Crystal; Symmetry; experiment; Theory; Result
MnCu2Pt2Pd4; Imm2, #44; -; r²SCAN; "DOS within ~0.2 eV of EF 0.599 states/eV per atom; spin polarization near the Fermi level 3.61 %; maximum spin magnetic moment on a single atom 3.899 μ_B"
Ba3SiI2; Immm, #71; Ba3SiI2 (Fddd): volume 43.50 Å³/atom (diffraction); PBEsol; cell volume per atom 41.2 A^3/atom